Relaxed structures from a DFT study of interstitial Mn in Pb2ZrTiO6 (R3m)

They can include metastable forms and reference structures, such as a clean host or a free molecule. Learned potentials proposed many of the starting structures, and made any amorphous part.

A periodic cell (MnO36Pb12Ti6Zr6, charge -1), relaxed in r2SCAN with forces of up to 0.23 eV/Å left:
61
Lattice="5.7339 -6.621 -4.7477 -2.867 8.2762 -4.7477 5.7339 6.621 4.7477" pbc="T T T"
O 4.309 2.372 -7.583
Ti 2.756 1.716 -6.292
Mn 1.473 4.073 -6.342
O 4.285 0.703 -5.309
O 4.398 5.786 -5.254
O 7.195 5.77 -5.301
O 1.456 5.851 -5.269
O 2.962 3.258 -5.184
O 5.581 -1.78 -5.056
Pb 3.061 -1.477 -4.929
Pb 5.633 3.487 -4.843
Zr 5.79 0.08 -3.906
Zr 2.724 4.895 -3.924
Zr 8.579 5.006 -3.855
Pb 6.157 -3.075 -2.99
O 5.579 1.813 -2.889
O 4.416 4.237 -2.876
O 3.013 6.71 -2.925
O 1.497 8.943 -2.894
O 3.002 -3.214 -2.782
O 7.234 -0.807 -2.766
O 4.142 -0.702 -2.845
O 7.069 4.085 -2.826
O 8.657 6.695 -2.829
O 4.196 9.08 -2.833
O 7.251 9.082 -2.81
O 1.371 4.126 -2.632
Pb 3.049 1.539 -2.526
Pb 8.788 1.687 -2.471
Pb 5.47 6.509 -2.542
Pb -0.209 6.818 -2.535
Ti 0.016 3.346 -1.554
Ti 2.783 8.264 -1.555
Ti 2.873 -1.722 -1.532
Ti 8.638 -1.611 -1.468
Ti 5.78 3.311 -1.518
O 2.744 0.01 -0.565
O 9.992 2.376 -0.554
O 4.237 2.491 -0.619
O 1.418 7.353 -0.599
O 4.246 7.39 -0.551
O 2.792 9.875 -0.566
O 8.567 -0.032 -0.461
O 7.097 2.46 -0.523
O 5.583 4.93 -0.507
O 7.224 7.378 -0.453
O 4.321 12.307 -0.519
O 1.275 2.436 -0.339
Pb 0.127 0.196 -0.18
Pb 5.863 -0.089 -0.093
Pb 3.043 5.029 -0.137
Pb 5.366 9.752 -0.139
Zr 2.952 1.644 0.812
Zr 8.593 1.681 0.865
Zr 5.81 6.612 0.86
O 2.953 3.39 1.897
O 4.199 5.787 1.908
O 7.145 5.608 1.954
O 5.7 8.305 2.016
O 4.312 10.723 2.043
Pb 5.729 3.402 2.312

A periodic cell (MnO36Pb12Ti6Zr6, charge -1), relaxed in r2SCAN with forces of up to 0.25 eV/Å left:
61
Lattice="5.7339 -6.621 -4.7477 -2.867 8.2762 -4.7477 5.7339 6.621 4.7477" pbc="T T T"
O 4.201 2.467 -7.638
Ti 2.976 1.687 -6.251
Pb 6.116 3.536 -5.376
O 5.731 -1.695 -5.276
O 4.315 0.755 -5.271
O 1.423 5.737 -5.276
O 4.303 5.814 -5.327
O 7.175 5.92 -5.264
O 2.786 3.292 -5.217
Pb 0.103 3.288 -4.821
Mn 4.23 2.409 -4.137
Zr 5.732 0.045 -3.939
Zr 2.962 4.928 -3.931
Zr 8.675 4.978 -3.921
O 4.149 9.12 -2.955
O 7.184 -0.996 -2.896
O 7.166 4.063 -2.885
O 2.821 6.728 -2.913
O 8.609 6.682 -2.864
O 7.19 8.949 -2.872
O 4.232 -0.954 -2.847
O 5.69 1.723 -2.819
O 4.367 3.992 -2.824
O 1.314 4.189 -2.844
O 1.4 8.992 -2.75
Pb 5.973 -3.167 -2.574
Pb 0.296 6.682 -2.586
Pb 2.533 1.414 -2.479
Pb 8.574 1.895 -2.516
Pb 6.015 6.635 -2.514
Ti 5.707 3.291 -1.591
Ti 2.972 8.24 -1.562
Ti 2.976 -1.716 -1.507
Ti 8.664 -1.575 -1.546
Ti 0.017 3.37 -1.523
O 8.469 0.006 -0.573
O 10.062 2.423 -0.591
O 7.206 2.474 -0.604
O 5.774 4.945 -0.586
O 7.201 7.345 -0.566
O 1.538 7.358 -0.556
O 4.37 7.457 -0.616
O 2.957 9.888 -0.586
O 4.32 12.372 -0.583
O 2.859 -0.122 -0.452
O 1.413 2.552 -0.494
O 4.384 2.482 -0.435
Pb 5.911 0.032 -0.174
Pb 2.819 4.93 -0.113
Pb 8.566 5.046 -0.098
Pb 0.088 0.002 -0.045
Zr 2.941 1.641 0.766
Zr 8.677 1.664 0.811
Zr 5.677 6.573 0.783
O 4.162 5.733 1.843
O 5.839 8.356 1.815
O 2.78 3.348 1.927
O 8.492 3.371 1.884
O 7.234 5.74 1.86
O 4.346 10.601 1.885
Pb 5.986 3.297 2.187

A periodic cell (MnO36Pb12Ti6Zr6, charge -1), relaxed in r2SCAN with forces of up to 0.24 eV/Å left:
61
Lattice="5.7339 -6.621 -4.7477 -2.867 8.2762 -4.7477 5.7339 6.621 4.7477" pbc="T T T"
O 4.259 2.33 -7.673
Ti 3.002 1.592 -6.292
O 5.77 -1.671 -5.364
O 3.045 3.276 -5.358
Pb 0.424 3.463 -5.36
O 4.305 0.76 -5.281
O 4.295 5.83 -5.303
O 7.131 5.711 -5.223
O 1.439 5.851 -5.242
Pb 2.973 -1.738 -4.882
Pb 5.836 3.257 -4.81
Pb 2.958 8.234 -4.765
Zr 5.73 -0.067 -3.942
Zr 8.695 4.918 -3.911
Zr 2.948 4.951 -3.898
O 4.248 -1.036 -2.909
O 7.288 -0.886 -2.885
O 5.74 1.685 -2.861
O 1.476 3.976 -2.861
O 4.408 4.014 -2.876
O 4.31 8.933 -2.865
O 1.542 8.993 -2.891
O 7.113 4.037 -2.817
O 2.829 6.637 -2.811
O 8.531 6.665 -2.833
O 7.235 8.996 -2.828
Pb 5.997 6.724 -2.553
Pb 5.973 -3.276 -2.515
Pb 8.271 1.456 -2.456
Pb 2.924 1.835 -2.48
Pb 0.273 6.627 -2.49
Ti 0.009 3.27 -1.59
Ti 8.719 -1.721 -1.49
Ti 2.939 -1.597 -1.53
Ti 5.772 3.372 -1.5
Ti 2.986 8.294 -1.476
O 2.886 0.021 -0.607
O 1.401 2.386 -0.554
O 4.247 2.551 -0.571
O 5.76 4.954 -0.55
O 7.208 7.48 -0.552
O 8.674 -0.101 -0.492
O 4.284 7.314 -0.46
O 1.405 7.442 -0.544
O 2.85 9.944 -0.508
O 4.289 12.507 -0.541
O 7.078 2.499 -0.413
O 10.031 2.58 -0.448
Pb 0.164 0.013 -0.13
Pb 2.963 4.997 -0.064
Mn 4.224 9.01 0.6
Zr 2.95 1.642 0.843
Zr 8.678 1.634 0.781
Zr 5.79 6.649 0.831
O 2.745 3.333 1.933
O 4.306 5.576 1.902
O 7.26 5.655 1.862
O 4.412 10.606 1.882
O 8.489 3.297 1.987
O 5.625 8.314 1.957
Pb 5.974 3.442 2.198

A periodic cell (MnO36Pb12Ti6Zr6, charge +6, atomic moments summing to 1.2 μB), relaxed in r2SCAN with forces of up to 0.23 eV/Å left:
61
Lattice="5.7339 -6.621 -4.7477 -2.867 8.2762 -4.7477 5.7339 6.621 4.7477" pbc="T T T"
O 4.154 2.527 -7.566
Pb 2.529 4.516 -7.116
Ti 2.943 1.509 -6.276
O 7.21 5.842 -5.358
O 4.386 0.861 -5.297
O 2.669 3.274 -5.316
O 1.507 5.884 -5.296
O 4.448 5.639 -5.174
O 5.775 -1.815 -5.055
Pb 0.057 3.316 -4.879
Pb 5.777 3.466 -4.882
Mn 7.144 -2.549 -4.001
Zr 5.721 0.106 -3.881
Zr 2.902 4.919 -3.877
Zr 8.632 4.96 -3.895
O 3.221 -3.217 -2.857
O 4.225 3.71 -2.858
O 6.942 4.278 -2.87
O 8.631 6.735 -2.885
O 7.063 -1.111 -2.818
O 0.303 1.697 -2.75
O 1.266 4.196 -2.847
O 1.454 8.784 -2.794
O 7.201 9.067 -2.827
O 4.163 9.159 -2.833
O 4.07 -0.509 -2.74
O 6.052 1.693 -2.72
Pb 8.654 1.588 -2.62
O 3.079 6.505 -2.609
Pb 5.909 6.621 -2.561
Pb 0.239 6.604 -2.491
Pb 2.986 1.702 -2.381
Ti -0.076 3.243 -1.63
Ti 2.859 -1.656 -1.482
Ti 8.62 -1.673 -1.498
Ti 5.792 3.254 -1.524
Ti 2.949 8.427 -1.546
O 8.381 0 -0.605
O 4.428 2.204 -0.557
O 10.117 2.323 -0.581
O 5.413 4.996 -0.638
O 4.376 12.249 -0.578
O 2.622 -0.035 -0.506
Pb 3.244 5.551 -0.498
O 1.581 7.272 -0.478
O 7.264 7.288 -0.542
O 2.736 9.906 -0.487
O 1.511 2.625 -0.421
O 7.223 2.776 -0.422
O 4.338 7.545 -0.439
Pb 5.773 -0.06 -0.255
Pb 0.058 0.041 -0.097
Pb 8.671 4.903 -0.088
Zr 8.577 1.608 0.769
Zr 2.953 1.53 0.899
Zr 5.846 6.626 0.893
O 2.801 3.398 1.819
O 7.168 5.432 1.844
O 4.133 5.858 1.846
O 4.307 10.596 1.982
Pb 5.776 3.434 2.206

A periodic cell (MnO36Pb12Ti6Zr6, charge +6, atomic moments summing to 2.9 μB), relaxed in r2SCAN with forces of up to 0.19 eV/Å left:
61
Lattice="5.7339 -6.621 -4.7477 -2.867 8.2762 -4.7477 5.7339 6.621 4.7477" pbc="T T T"
O 4.179 2.493 -7.57
Pb 2.469 4.533 -7.068
Ti 2.979 1.516 -6.296
O 7.214 5.862 -5.378
O 4.409 0.853 -5.302
O 2.726 3.263 -5.309
O 1.529 5.818 -5.308
O 4.457 5.671 -5.161
O 5.779 -1.831 -5.045
Pb 0.038 3.366 -4.875
Pb 5.761 3.465 -4.88
Mn 7.08 -2.605 -3.945
Zr 8.629 4.978 -3.909
Zr 5.665 0.062 -3.835
Zr 2.927 4.907 -3.839
O 3.213 -3.238 -2.87
O 4.293 3.756 -2.884
O 6.983 4.264 -2.853
O 8.632 6.747 -2.898
O 4.161 9.147 -2.851
O 7.061 -1.14 -2.814
O 0.166 1.695 -2.753
O 1.303 4.142 -2.828
O 1.442 8.776 -2.759
O 7.221 9.101 -2.841
O 4.129 -0.628 -2.719
O 6.048 1.657 -2.679
Pb 8.645 1.63 -2.644
Pb 5.921 6.621 -2.568
Pb 2.945 1.736 -2.464
O 3.084 6.474 -2.533
Pb 0.215 6.602 -2.483
Ti -0.085 3.249 -1.635
Ti 2.967 8.454 -1.577
Ti 8.591 -1.687 -1.486
Ti 2.874 -1.64 -1.507
Ti 5.758 3.243 -1.53
O 8.385 0.012 -0.641
O 10.072 2.364 -0.595
O 5.337 5 -0.639
O 7.276 7.279 -0.561
O 4.38 12.241 -0.598
O 2.672 -0.084 -0.463
O 4.426 2.219 -0.536
O 2.747 9.9 -0.478
O 1.467 2.599 -0.4
O 7.203 2.807 -0.398
Pb 3.257 5.67 -0.4
O 1.635 7.21 -0.421
O 4.373 7.605 -0.449
Pb 5.75 -0.053 -0.334
Pb 0.09 0.058 -0.091
Pb 8.693 4.867 -0.105
Zr 8.564 1.609 0.739
Zr 2.972 1.524 0.883
Zr 5.892 6.67 0.869
O 4.082 5.84 1.736
O 2.78 3.389 1.824
O 7.179 5.458 1.85
O 4.332 10.664 1.972
Pb 5.781 3.458 2.182

A periodic cell (MnO36Pb12Ti6Zr6, charge +1, atomic moments summing to 2 μB), relaxed in r2SCAN with forces of up to 0.28 eV/Å left:
61
Lattice="5.7339 -6.621 -4.7477 -2.867 8.2762 -4.7477 5.7339 6.621 4.7477" pbc="T T T"
O 4.218 2.421 -7.611
Mn 1.408 4.159 -6.389
Ti 2.905 1.668 -6.323
O 4.233 0.753 -5.289
O 2.793 3.307 -5.281
O 7.157 5.712 -5.324
O 1.431 5.764 -5.265
O 5.636 -1.701 -5.205
O 4.373 5.802 -5.234
Pb 3.101 -1.51 -4.955
Pb 5.75 3.501 -4.866
Zr 5.795 0.088 -3.901
Zr 2.86 4.946 -3.915
Zr 8.59 5.036 -3.877
Pb 6.212 -3.044 -3.098
O 4.197 -0.829 -2.874
O 4.314 4.036 -2.859
O 7.013 4.13 -2.87
O 2.794 6.689 -2.861
O 8.498 6.743 -2.852
O 4.232 8.981 -2.869
O 7.245 -0.828 -2.799
O 5.628 1.767 -2.846
O 1.301 4.132 -2.773
O 1.515 9.015 -2.842
O 7.179 9.15 -2.707
Pb 3.101 1.688 -2.532
Pb 0.148 6.63 -2.52
Pb 5.784 6.688 -2.46
Pb 8.745 1.653 -2.449
Ti 2.887 -1.671 -1.562
Ti 0.051 3.32 -1.575
Ti 2.837 8.278 -1.557
Ti 8.638 -1.636 -1.505
Ti 5.785 3.324 -1.533
O 4.265 2.494 -0.575
O 7.108 2.451 -0.551
O 1.412 7.411 -0.586
O 2.783 0.005 -0.539
O 8.623 -0.024 -0.526
O 10 2.478 -0.522
O 5.61 4.955 -0.548
O 4.254 7.42 -0.531
O 7.157 7.407 -0.548
O 2.875 9.897 -0.54
O 4.282 12.416 -0.517
O 1.328 2.471 -0.439
Pb 0.233 0.08 -0.205
Pb 3.126 5.039 -0.195
Pb 5.869 -0.061 -0.104
Pb 5.31 9.703 -0.008
Zr 2.964 1.622 0.826
Zr 8.591 1.665 0.773
Zr 5.838 6.589 0.864
O 2.884 3.386 1.889
O 4.243 5.714 1.885
O 7.195 5.652 1.937
O 8.626 3.329 2.012
O 5.646 8.306 1.998
O 4.275 10.707 1.995
Pb 5.752 3.415 2.293

A periodic cell (MnO78Pb26Ti13Zr13, charge +3, atomic moments summing to 3.8 μB), relaxed in r2SCAN with forces of up to 0.11 eV/Å left:
131
Lattice="11.4679 -3.3105 4.7477 8.6009 1.6552 -9.4954 2.867 8.2762 9.4954" pbc="T T T"
O 9.993 2.438 -7.613
Ti 8.659 1.647 -6.261
O 7.193 0.849 -5.323
O 10.063 0.832 -5.303
O 12.936 0.867 -5.298
O 15.814 0.861 -5.298
O 8.576 3.328 -5.336
Pb 11.614 3.303 -4.806
Zr 11.542 0.018 -3.856
Zr 17.271 0.014 -3.87
Zr 8.721 4.925 -3.89
O 13.024 -0.883 -2.862
O 15.727 -0.9 -2.901
O 18.754 -0.906 -2.877
O 5.653 1.83 -2.917
O 11.464 1.761 -2.86
O 7.117 4.083 -2.899
O 10.172 4.071 -2.861
O 12.865 4.09 -2.876
O 17.221 1.752 -2.847
Pb 8.802 1.638 -2.468
Pb 14.49 1.739 -2.545
Pb 11.606 6.659 -2.456
Ti 5.824 3.23 -1.551
Ti 14.386 -1.661 -1.534
Ti 17.238 3.341 -1.523
Ti 11.512 3.356 -1.509
O 2.867 0.008 -0.56
O 8.648 0.026 -0.554
O 14.406 -0.039 -0.565
O 4.365 2.428 -0.577
O 7.182 2.495 -0.56
O 10.074 2.489 -0.567
O 12.925 2.509 -0.577
O 15.776 2.485 -0.608
O 11.456 4.989 -0.581
O 12.96 7.426 -0.565
O 18.611 2.493 -0.497
O 17.181 4.948 -0.501
O 10.108 7.482 -0.549
Pb 11.433 -0.004 -0.064
Pb 17.381 0.102 -0.125
Pb 8.71 5.04 -0.058
Pb 14.524 5.062 -0.112
Pb 0.077 0.012 -0.031
Pb 5.836 0.073 -0.05
Zr 14.265 1.601 0.698
Zr 2.936 1.636 0.872
Zr 8.658 1.705 0.878
Zr 11.544 6.628 0.875
O 12.813 0.772 1.832
Pb 17.81 3.652 1.795
O 11.474 -1.545 1.897
O 4.399 0.764 1.907
O 7.102 0.831 1.873
O 10.128 0.783 1.905
O 2.825 3.406 1.9
O 8.616 3.441 1.872
O 20.093 3.41 1.862
O 13.022 5.639 1.86
O 7.268 5.744 1.855
O 18.744 5.742 1.856
O 9.985 5.766 1.863
O 15.704 5.782 1.855
O 11.535 8.367 1.892
O 15.804 0.929 1.976
O 14.453 3.276 1.972
Pb 8.697 -1.601 2.297
Pb 14.404 -1.625 2.317
Pb 5.846 3.351 2.293
Pb 11.509 3.357 2.314
Pb 8.674 8.305 2.283
Pb 14.438 8.4 2.308
Mn 15.761 2.468 3.053
Ti 11.492 0.011 3.22
Ti 8.637 4.998 3.231
Ti 14.301 5.066 3.22
Ti 5.806 0.031 3.255
Ti 20.182 5.015 3.285
O 17.102 1.68 4.124
O 15.752 4.022 4.122
O 10.071 -0.801 4.185
O 12.957 -0.765 4.19
O 5.764 1.682 4.185
O 11.549 1.67 4.198
O 4.308 4.132 4.206
O 10.042 4.121 4.16
O 7.185 4.166 4.163
O 12.898 4.195 4.178
O 18.715 4.169 4.17
O 8.635 6.626 4.191
O 14.387 6.618 4.199
O 20.12 6.663 4.159
Pb 8.651 1.673 4.698
Pb 17.305 6.648 4.686
Pb 5.846 6.67 4.681
Pb 11.501 6.705 4.717
Pb 13.988 1.504 4.857
Zr 5.79 3.348 5.619
Zr 17.238 3.311 5.602
Zr 11.444 3.392 5.628
Zr 8.638 8.322 5.601
O 7.263 2.409 6.628
O 9.95 2.46 6.634
O 12.945 2.451 6.65
O 5.756 5.076 6.64
O 11.439 5.109 6.646
O 17.168 5.067 6.565
O 4.428 7.399 6.639
O 7.134 7.408 6.632
O 12.84 7.438 6.63
O 10.133 7.451 6.629
O 15.707 2.464 6.687
Pb 14.459 4.99 7.028
Pb 8.675 5.088 7.04
Pb 11.548 0.018 7.076
Ti 14.432 1.68 8.009
Ti 5.777 6.649 7.982
Ti 11.512 6.651 8.001
O 12.905 0.852 8.922
O 18.641 5.72 8.878
O 7.186 5.776 8.925
O 12.909 5.793 8.943
O 15.799 5.772 8.905
O 10.032 5.854 8.917
O 14.291 3.317 8.956
Pb 11.757 3.381 9.335
Zr 14.417 4.995 10.383
Zr 8.639 5.068 10.365
O 12.867 4.092 11.358
O 8.64 6.76 11.407

A periodic cell (MnO78Pb26Ti13Zr13, charge -1), relaxed in r2SCAN:
131
Lattice="11.4679 -3.3105 4.7477 8.6009 1.6552 -9.4954 2.867 8.2762 9.4954" pbc="T T T"
O 9.931 2.482 -7.586
Ti 8.589 1.63 -6.239
O 15.766 0.842 -5.328
O 7.148 0.874 -5.315
O 10.029 0.855 -5.286
O 12.89 0.868 -5.3
O 8.553 3.325 -5.298
Pb 11.508 3.246 -4.777
Zr 11.462 -0.022 -3.864
Zr 17.185 0.007 -3.869
Zr 8.659 4.971 -3.874
O 12.995 -0.899 -2.886
O 15.675 -0.843 -2.858
O 18.729 -0.818 -2.86
O 11.528 1.738 -2.856
O 5.766 1.788 -2.911
O 17.179 1.776 -2.89
O 10.118 4.051 -2.866
O 12.82 4.093 -2.855
O 7.072 4.16 -2.883
Pb 8.508 1.699 -2.43
Pb 14.313 1.662 -2.444
Pb 11.46 6.654 -2.433
Ti 14.326 -1.644 -1.505
Ti 11.465 3.327 -1.489
Ti 17.185 3.328 -1.545
Ti 5.658 3.386 -1.535
O 8.627 -0.004 -0.554
O 14.32 0.008 -0.569
O 4.319 2.388 -0.554
O 7.181 2.458 -0.593
O 10.053 2.472 -0.557
O 15.772 2.515 -0.557
O 18.619 2.47 -0.597
O 11.439 4.99 -0.579
O 17.177 5.001 -0.619
O 12.92 7.43 -0.573
O 2.839 0.004 -0.535
O 12.899 2.508 -0.547
O 10.087 7.517 -0.534
Pb 17.322 -0.012 -0.074
Pb 5.712 0.141 -0.064
Pb 14.384 5.087 -0.068
Pb 11.444 0.084 -0.045
Pb 8.559 5.015 -0.034
Zr 2.854 1.644 0.91
Zr 8.567 1.695 0.864
Zr 14.321 1.671 0.851
Zr 11.466 6.635 0.884
O 12.786 0.795 1.843
Pb 17.546 3.55 1.81
O 13.028 5.772 1.84
O 11.445 -1.523 1.871
O 4.384 0.798 1.888
O 7.063 0.804 1.872
O 10.099 0.812 1.877
O 8.575 3.445 1.863
O 20.189 3.423 1.915
O 9.98 5.735 1.891
O 15.741 5.716 1.852
O 7.296 5.836 1.864
O 18.801 5.892 1.913
O 11.516 8.398 1.893
O 15.792 0.782 1.972
O 2.913 3.404 1.952
O 14.333 3.377 1.989
Pb 8.551 -1.672 2.299
Pb 14.325 -1.636 2.345
Pb 11.415 3.347 2.316
Pb 5.671 3.351 2.308
Pb 8.424 8.216 2.266
Pb 14.331 8.215 2.334
Mn 15.739 2.445 3.145
Ti 11.404 0.002 3.205
Ti 14.328 4.907 3.229
Ti 8.571 4.986 3.239
Ti 5.723 0.013 3.25
Ti 20.096 5 3.269
O 14.347 6.662 4.149
O 10.025 -0.794 4.188
O 12.908 -0.79 4.164
O 5.711 1.676 4.179
O 11.466 1.68 4.162
O 9.988 4.127 4.176
O 4.288 4.156 4.234
O 7.126 4.175 4.157
O 12.82 4.222 4.191
O 18.677 4.181 4.167
O 8.592 6.637 4.185
O 20.133 6.658 4.208
O 17.224 1.609 4.309
O 15.724 4.185 4.28
Pb 13.996 1.483 4.722
Pb 8.579 1.664 4.688
Pb 5.724 6.626 4.713
Pb 11.485 6.605 4.712
Pb 17.184 6.579 4.71
Pb 22.892 6.631 4.734
Zr 5.717 3.329 5.628
Zr 11.443 3.334 5.635
Zr 17.123 3.283 5.561
Zr 8.6 8.292 5.618
O 7.245 2.44 6.602
O 9.924 2.435 6.596
O 5.748 5.082 6.633
O 11.384 5.086 6.612
O 17.287 5.076 6.609
O 12.833 7.349 6.63
O 4.405 7.434 6.643
O 10.141 7.461 6.628
O 12.956 2.528 6.726
O 7.099 7.423 6.659
O 15.711 2.491 6.769
Pb 8.606 4.996 7.05
Pb 11.421 -0.036 7.083
Pb 14.335 4.908 7.061
Ti 14.349 1.665 8.008
Ti 5.732 6.648 8.002
Ti 11.468 6.653 7.991
O 12.88 0.842 8.936
O 12.865 5.739 8.924
O 7.145 5.779 8.946
O 10.014 5.82 8.906
O 15.76 5.774 8.899
O 18.623 5.793 8.927
O 14.309 3.31 9.004
Pb 11.612 3.361 9.418
Zr 8.631 5.038 10.358
Zr 14.358 5.002 10.379
O 12.857 4.118 11.387
O 8.585 6.745 11.389

A periodic cell (MnO78Pb26Ti13Zr13, charge +5, atomic moments summing to 2 μB), relaxed in r2SCAN:
131
Lattice="11.4679 -3.3105 4.7477 8.6009 1.6552 -9.4954 2.867 8.2762 9.4954" pbc="T T T"
O 10.121 2.397 -7.5
Mn 11.451 1.688 -6.425
Ti 8.473 1.653 -6.291
O 10.12 0.921 -5.362
O 12.792 0.962 -5.355
O 15.715 0.77 -5.26
O 7.16 0.874 -5.288
O 8.57 3.327 -5.32
Pb 11.521 3.633 -4.589
Zr 11.459 -0.033 -3.872
Zr 17.201 -0.023 -3.858
Zr 8.562 4.932 -3.877
O 18.844 -0.769 -2.888
O 13.082 -0.749 -2.907
O 5.731 1.775 -2.872
O 7.061 4.118 -2.862
O 10.171 4.14 -2.854
O 12.845 4.103 -2.883
O 15.765 -0.976 -2.84
O 11.516 1.749 -2.826
O 17.239 1.746 -2.831
Pb 8.49 1.543 -2.491
Pb 14.214 1.59 -2.472
Pb 11.491 6.597 -2.412
Ti 14.341 -1.658 -1.511
Ti 5.739 3.263 -1.502
Ti 17.189 3.274 -1.485
Ti 11.436 3.257 -1.443
O 8.665 -0.003 -0.561
O 14.402 0.014 -0.561
O 2.891 0.055 -0.611
O 7.222 2.472 -0.617
O 12.958 2.52 -0.561
O 18.683 2.52 -0.56
O 11.566 4.972 -0.559
O 4.355 2.548 -0.473
O 10.062 2.528 -0.473
O 15.793 2.55 -0.482
O 10.028 7.423 -0.542
O 12.832 7.588 -0.544
Pb 14.293 4.737 -0.162
Pb 5.7 -0.207 -0.126
Pb 8.533 4.874 -0.062
Pb 11.43 9.773 -0.136
Pb 11.426 -0.03 -0.041
Pb 17.153 -0.035 -0.042
Zr 2.851 1.757 0.695
Zr 8.55 1.623 0.868
Zr 14.319 1.602 0.911
Zr 11.405 6.596 0.877
O 2.775 3.446 1.838
O 13.09 5.886 1.84
O 11.384 -1.56 1.858
O 6.984 0.778 1.859
O 12.784 0.761 1.873
O 10.107 0.853 1.907
O 15.883 0.862 1.948
O 8.5 3.403 1.876
O 14.275 3.429 1.875
O 20.017 3.397 1.903
O 10.004 5.661 1.929
O 15.737 5.76 1.907
O 18.826 5.816 1.896
O 7.328 5.852 1.906
Pb 14.505 7.617 1.908
O 11.381 8.397 1.869
O 4.19 0.781 2.023
Pb 14.189 -1.821 2.18
Pb 8.685 -1.78 2.304
Pb 17.229 3.137 2.288
Pb 11.382 3.203 2.282
Pb 5.746 3.273 2.326
Pb 8.516 8.181 2.287
Ti 5.851 -0.004 3.225
Ti 11.415 -0.001 3.24
Ti 8.616 4.95 3.25
Ti 14.338 4.86 3.286
Ti 20.056 4.924 3.262
O 12.844 -0.869 4.158
O 9.974 -0.761 4.174
O 5.815 1.647 4.194
O 11.489 1.652 4.202
O 17.323 1.657 4.199
O 4.245 4.003 4.196
O 15.729 4.035 4.203
O 9.995 4.072 4.188
O 7.116 4.208 4.186
O 12.861 4.2 4.197
O 18.615 4.221 4.221
O 8.702 6.609 4.218
O 14.446 6.6 4.168
O 20.188 6.624 4.187
Pb 8.659 1.61 4.715
Pb 14.357 1.676 4.703
Pb 5.71 6.603 4.711
Pb 11.415 6.56 4.672
Pb 17.202 6.55 4.689
Zr 5.828 3.327 5.631
Zr 11.486 3.282 5.625
Zr 17.217 3.275 5.633
Zr 8.57 8.244 5.639
O 15.734 2.366 6.65
O 9.946 2.467 6.628
O 11.288 5.093 6.593
O 17.105 5.066 6.623
O 12.842 7.349 6.616
O 4.451 7.548 6.605
O 10.183 7.55 6.638
O 7.279 2.465 6.689
O 13.028 2.533 6.678
O 5.644 5.089 6.659
O 7.131 7.354 6.702
Pb 8.776 4.822 6.979
Pb 14.405 4.898 7.042
Pb 11.417 -0.059 7.063
Ti 14.339 1.62 7.964
Ti 5.739 6.603 8.002
Ti 11.487 6.62 7.969
O 8.685 3.34 8.922
O 14.443 3.289 8.933
O 12.846 5.719 8.904
O 9.939 5.922 8.901
O 15.725 5.882 8.911
O 12.941 0.817 8.982
O 18.587 5.732 8.958
O 7.03 5.849 9.156
Pb 11.518 3.175 9.449
Zr 8.72 4.9 10.339
Zr 14.301 4.935 10.329
O 12.879 4.032 11.403
O 8.552 6.705 11.379
